We ran DFT (r2SCAN) on a (114) slab of lanthanum palladium phosphide (La3Pd4P4) (space group Immm) (slab: large) and found that its adsorption energy of H by r2SCAN is -0.66 eV, its adsorption energy of S by r2SCAN is -2.353 eV and its adsorption energy of H less that of S by r2SCAN is 1.69 eV.

We ran DFT (r2SCAN) on yttrium zinc selenide (Y4ZnSe3) (space group I4/mmm) and found that its computed band gap is 0.00 eV.

When YAsTe (space group Pnma) is calculated with r2SCAN+rVV10, the density is 6.41 g/cm³, the energy above competing phases is -44 meV/atom and the cohesive energy is 4.68 eV/atom.

We ran DFT (r2SCAN) on Ga5Ge (space group Cmmm) and found that its net moment is 0.00 μB per atom.

We ran DFT (r2SCAN) on neodymium copper germanide (NdCu2Ge2) (space group I4/mmm) and found that its volume is 17.4 Å³ per atom.

When Pt5Ga3 intermetallic (space group Cmmm) is calculated with DFT (r2SCAN), the mean energy of a set of vacancies is 0.02 eV.

We ran G0W0@r2SCAN on K4Hf5O12 (space group P-3m1) and found that its computed excess of the least direct gap over the band gap by G0W0, before the exciton is 0.00 eV.

When zirconium niobium carbide (Zr5NbC5) (space group C2/m) is calculated with DFT (r2SCAN), the bulk modulus is 213 GPa.

When the (110) surface of LiGa (space group Fd-3m) is calculated with DFT (r2SCAN), the adsorption energy of whole NH3 in r2SCAN is -0.72 eV.

We ran DFT (r2SCAN) on the Ba15ZnO4F24 (10-1) surface (space group Cm) and found that its surface energy is 0.38 J/m².

We ran the study of a defect (r2SCAN+rVV10, against HSE06's band edges, with one trapped carrier's self-interaction removed) on Sb_Te in cadmium beryllium telluride (CdBeTe2) (space group Pna21) and found that its defect's formation energy in mid-gap, under the growth that favours it is 0.21 eV.

We ran DFT (r2SCAN) on Sc4AsS3 (space group I4/mmm) and found that its volume is 18.4 Å³ per atom.

When Co_i in strontium platinum titanium oxide (Sr2PtTiO6) (space group I4/m) is calculated with the study of a defect (r2SCAN, against HSE06's band edges), the defect's formation energy in mid-gap, under the growth that favours it is 4.72 eV and the interstitial's formation energy in mid-gap, from its element is 2.41 eV.

We ran DFT (r2SCAN) on H_i in Ni7Pt3 intermetallic (space group Pmm2) and found that its binding energy of one added H atom is -0.09 eV, its volume that one added H atom takes up is 1.7 Å³, its change of the cell's net moment with one H atom added is -0.52 μB and its net moment lost on adding one H atom is 0.52 μB.

When WSb2O6 (space group C2/m) is calculated with G0W0@r2SCAN, the computed band gap by G0W0 is 3.08 eV. In experiments on WSb2O6 (P-1), the band gap is 2.38 eV (nanostructure, UV-vis absorption edge of a suspension).

We ran hybrid DFT (HSE06) on Ca4ZrN4 (space group P-1) and found that its computed band gap is 2.15 eV.